Simulation summary

According to DFT (r2SCAN), MnBiAs2 (Fd-3m) has a ρ of 7.74 g/cc, a signed distance to the hull of all other phases (positive above) of 120 meV/atom, an E_coh of 2.93 eV/atom and a total density of states (TDOS) at E_F of 0.29 per eV per atom.
At the DFT (PBE) level, D019 ZrNi3 (P63/mmc) shows a cell volume per atom of 13 Å3/atom. Measurements on ZrNi3 (P63/mmc) find a volume of 13.27 Å³/atom (diffraction).
At the DFT (r2SCAN) level, LaZn₂ (P6/mmm) shows a bulk modulus of 53 GPa.
According to DFT (r2SCAN), Co₄P (P4̄2₁c) has a total magnetic moment per atom of 1.2 μ_B/atom.
According to hybrid DFT (HSE06), YAg2BiSe4 (C2/m) has a theoretical lowest direct bandgap of 1.58 eV.
At the DFT (r2SCAN) level, WMn₄B₅ (I4₁/a) shows a total magnetic moment per atom of 0.9 μ_B/atom.
At the DFT (r2SCAN) level, Nb₂Ni₃Be₁₂Ga₂ (R3̄m) shows a ρ of 5.28 g/cc, a signed distance to the hull of all other phases (positive above) of 41 meV/atom, an E_coh of 4.38 eV/atom and a total density of states (TDOS) at E_F of 0.35 per eV per atom.
According to r2SCAN+rVV10, BiIn2Te2 (R-3m) has a shear modulus μ of 12 GPa and an elastic modulus (E) of 31 GPa.